First-principles data

ZrHfSi<sub>2</sub>O<sub>8</sub> in Cm / r2SCAN / hole mass (harmonic mean over directions) 3.147 m_e
potassium beryllium arsenide KBe<sub>4</sub>As<sub>3</sub> in P4/mmm / HSE06 / volume 17 Å³ per atom
scandium nickel boride Sc<sub>2</sub>Ni<sub>6</sub>B in Fm-3m, +0.8% uniaxial strain along [110] / HSE06 / theoretical band gap 0.0 eV
gold tin bismuth antimonide Au<sub>6</sub>Sn<sub>2</sub>Bi<sub>3</sub>Sb in Amm2 / MVS / density of states within about 0.4 eV of the Fermi level 0.421 states/eV per atom
intermetallic Y<sub>2</sub>CoIr<sub>2</sub>Rh in C2/m / PBEsol / energy of formation -0.7 eV per atom
C<sub>32</sub>H<sub>26</sub>N<sub>2</sub>O<sub>4</sub> in P-1 / PBEsol+D3(BJ) / theoretical smallest direct gap 0.575 eV
intermetallic PuIn<sub>3</sub> in P4/mmm / r2SCAN (remark: not the ground state) / density of states within about 0.4 eV of the Fermi level 0.941 states/eV per atom / largest spin moment on one atom 5.243 μB
Mn4P3 in C2/m / PBEsol / energy of formation -0.6 eV per atom
Al2Y3 in P4/mmm, at 6 GPa / LDA / density of states within about 0.2 eV of the Fermi level 0.669 states/eV per atom
intermetallic Ti<sub>6</sub>AlPb in P-6m2 / MS-PBEl (remark: doubtful: it includes the strain energy of another functional's geometry) / energy of formation -0.2 eV per atom
C<sub>3</sub>H<sub>5</sub>AuClN in P2<sub>1</sub>/m / MACE-MPA-0+D3(BJ) (machine-learned potential) (remark: doubtful: it relaxed to a cell whose proportions differ from the given one's by over 8%) / volume 14 Å³ per atom
palladium tantalum sulfide Pd<sub>3</sub>Ta<sub>2</sub>S<sub>8</sub> in P-3m1 / PET-OMat-S+D3(BJ) (machine-learned potential) / elastic constant C44 8.48 GPa / Poisson's ratio (Hill average) 0.339
Fe3Sn in P63/mmc, +1% uniaxial strain along [1-100], other dimensions held / PBEsol / net moment 1.7 μB per atom [measured: Fe3Sn (P63/mmc): net moment 1.7 μB/atom (at 2 K, by SQUID magnetometry, on a single crystal)]
intermetallic Fe<sub>3</sub>Pt<sub>4</sub>In in Pmmm / PBEsol / energy of formation -0.2 eV per atom
Na3Cu3Sb2Se2S6 in P1 / HLE16 (remark: doubtful) / hole mass (harmonic mean over directions) 1.302 m_e
AlIn<sub>4</sub>As<sub>2</sub>Sb<sub>3</sub> in Imm2 / r2SCAN / shear modulus (Hill average) 26.48 GPa / Young's modulus (Hill average) 67.77 GPa / Poisson's ratio (Hill average) 0.280 / Vickers hardness (empirical estimate) 3.998 GPa / longitudinal speed of sound in a polycrystal 4.029 km/s